AuSb3O6 [P2/m] by PET-OMAD-S (machine-learned potential) → V/N 14.9 Å^3/atom
Y2ScGaN4 [#25] by DFT (r2SCAN) → enthalpy of formation -1.50 eV per atom
TiCu4Cd [#216] by DFT-PBEsol → enthalpy of formation -0.07 eV per atom
Co4CuIn3 [#123] by r²SCAN+rVV10 → V/N 14.1 Å^3/atom
SrZrF6 [Fm-3m] by DFT (LDA) (remark: doubtful) → CBM effective mass 3.11 mₑ
Hf5C4O [#166] by DFT-PBEsol → enthalpy of formation -1.34 eV per atom
Co2Ir2NiAg [#38] by BEEF-vdW (remark: doubtful: it includes the strain energy of another functional's geometry) → enthalpy of formation 0.29 eV per atom
Hf2TaCo9 [R-3m], +1.5% biaxial strain in the (0001) plane by DFT-PBEsol → V/N 12.3 Å^3/atom
Mg3Al2S5Se [R3] by SevenNet-l3i5 (machine-learned potential) → GH 17.90 GPa, Young's modulus (Voigt–Reuss–Hill average) 46.73 GPa, elastic modulus C11 63.62 GPa, elastic modulus C12 27.34 GPa, elastic modulus C13 26.93 GPa, elastic modulus C33 70.64 GPa
Au4Ag2Cd3 [#12] by hybrid DFT (HSE06) → enthalpy of formation -0.12 eV per atom
LaPdCuCd [#160] by DFT (r2SCAN) → calculated band gap 0.00 eV
Ca5Bi2O2 [#123], +1.2% isotropic strain within the (001) plane by GW (G0W0 from HSE06) → calculated band gap 2.12 eV
Au3SiTe4 [#121] by PET-OMat-S (machine-learned potential) → lowest optical phonon frequency at Γ (imaginary shown as negative) 26.09 cm-1
CoPt4Ni2Cu [P4mm] by PET-OMat-S (machine-learned potential) → lowest optical phonon frequency at Γ (imaginary shown as negative) 49.20 cm-1
BaSrAu2S2H2 [#99] by DFT (r2SCAN) → orientationally averaged effective hole mass (harmonic average) 0.950 mₑ
Fe5Pt4Ni [#123], ε_[001] = +1.5%, uniaxial by DFT-PBEsol (remark: doubtful) → strain energy 2.072 meV per atom
SnO2 [#12], at the lattice parameters of PbO2 by GW (G0W0 from r²SCAN) → calculated band gap 1.51 eV [experiment: unstrained SnO2 (P42/mnm): band gap = 3.6 eV (300 K, optical)]
CIF3 [Cmc21] by HSE06+BSE → lowest direct exciton binding energy 2.447 eV, photon energy of the first optically allowed exciton resonance 3.782 eV
HfTi2Pt4Sb4 [#40] by PBEsol+DMFT → maximum PM-phase persistent d-shell moment 0.000 μB, largest equal-time local magnetic moment of any d shell 1.586 μB
Hf2PtTe6 [#148] by rev-vdW-DF2 → elastic modulus C33 30.38 GPa, elastic modulus C44 10.15 GPa, polycrystalline Poisson's ratio ν (Hill average) 0.289
AsAl2CNO [R-3m] by MACE-MPA-0+D3(BJ) (machine-learned potential) → GH 69.15 GPa, Young's modulus (Voigt–Reuss–Hill average) 183.0 GPa, elastic modulus C11 266.3 GPa, elastic modulus C12 144.2 GPa, elastic modulus C13 108.0 GPa, elastic modulus C33 299.0 GPa
Zn3CdHgSeTe4 [#6], ε_[010] = +3%, uniaxial by HSEsol → calculated band gap 0.62 eV
CdZn3S2Te2 [#160] by SevenNet-0 (machine-learned potential) → V/N 26.0 Å^3/atom
MoIr3 [#63], at the lattice parameters of MnIr3 by hybrid DFT (HSE06) → electronic density of states near the Fermi level (within about 0.4 eV) 0.420 states/eV per atom